First-principles data

GGA-PBEsol gives Ga6Si5 (space group R-3c) (remark: without LO-TO splitting) a top optical phonon of 408 cm-1.
r²SCAN gives PtN2 (space group Pa-3) (+0.8% biaxial strain in the (001) plane) (remark: without LO-TO splitting) a top optical phonon of 890 cm-1. When unstrained PtN2 (Pa-3) is measured, the highest zone-centre phonon is 891 cm⁻¹ (Raman).
GFN1-xTB (tight binding) predicts that SnGe (space group C2/m) (remark: without LO-TO splitting) has a top optical phonon of 262 cm-1.
HSE06 predicts that TaNiSi (space group F-43m) (P = 20 GPa) (remark: without LO-TO splitting) has a top optical phonon of 362 cm-1.
MACE-MPA-0 (machine-learned potential) predicts that Ti3Cu4Ge2 (space group P-62m) (remark: without LO-TO splitting) has a top optical phonon of 251 cm-1.
PET-OMat-S (machine-learned potential) predicts that B6P2AsSb3 (space group P3m1) (remark: without LO-TO splitting) has a top optical phonon of 762 cm-1.
HSE06 gives SnAlSe (space group P4/nmm) (remark: without LO-TO splitting) a top optical phonon of 181 cm-1.
r²SCAN gives Al4AsSb3 (space group P-4m2) (under uniaxial strain of +1% in the [100] direction) (remark: without LO-TO splitting) a top optical phonon of 351 cm-1.
GGA-PBEsol gives HfV2MoO6 (space group R3) (remark: doubtful; without LO-TO splitting) a top optical phonon of 653 cm-1.
LDA gives SiGe (space group P-6m2) (remark: without LO-TO splitting) a top optical phonon of 465 cm-1. Measurements on Si0.5Ge0.5 (diamond-type random alloy, Fd-3m) find a highest zone-centre phonon of 490 cm⁻¹ (film, 300 K, Raman scattering).
MACE-MPA-0 (machine-learned potential) gives MgHg3ZnTe5 (space group R3m) (remark: without LO-TO splitting) a top optical phonon of 245 cm-1.
GGA-PBEsol predicts that AgCuTl2S4 (space group I-4) (remark: without LO-TO splitting) has a top optical phonon of 286 cm-1.
PET-OMAD-S (machine-learned potential) gives M'-lutetium tantalate (remark: without LO-TO splitting) a top optical phonon of 760 cm-1.
GGA-PBEsol predicts that PbCd2ZnSe4 (space group Pm) ((001) biaxial strain, ε = -1.2%) (remark: without LO-TO splitting) has a top optical phonon of 214 cm-1.
r²SCAN predicts that Cr2MoVN4 (space group P3m1) ((0001) biaxial strain, ε = +1.6%) (remark: without LO-TO splitting) has a top optical phonon of 625 cm-1.
LDA gives Au2Al3 (space group P-3m1) (remark: without LO-TO splitting) a top optical phonon of 289 cm-1.
GGA-PBEsol gives BaZn2P2 (space group P-3m1) (remark: without LO-TO splitting) a top optical phonon of 296 cm-1.
r²SCAN predicts that NaLi3Sr2Te4 (space group Cm) (remark: without LO-TO splitting) has a top optical phonon of 311 cm-1.
r²SCAN predicts that BaTl2Te4 (space group P4/nbm) (remark: without LO-TO splitting) has a top optical phonon of 153 cm-1.
PET-OMAD-S (machine-learned potential) predicts that Pb2MgSnS4 (space group P2/m) (at the lattice parameters of Pb2MgSnSe4) (remark: without LO-TO splitting) has a top optical phonon of 227 cm-1.
GGA-PBEsol gives Tl2Te5 (space group I4/m) (remark: without LO-TO splitting) a top optical phonon of 151 cm-1.
HSEsol+SOC gives Ta2Sn (space group P63/mmc) (remark: without LO-TO splitting) a top optical phonon of 224 cm-1.
PET-OMAD-S (machine-learned potential) gives Nb3CN2 (space group I4/mmm) (remark: without LO-TO splitting) a top optical phonon of 688 cm-1.
r²SCAN gives HfAuGa (space group F-43m) (remark: without LO-TO splitting) a top optical phonon of 175 cm-1.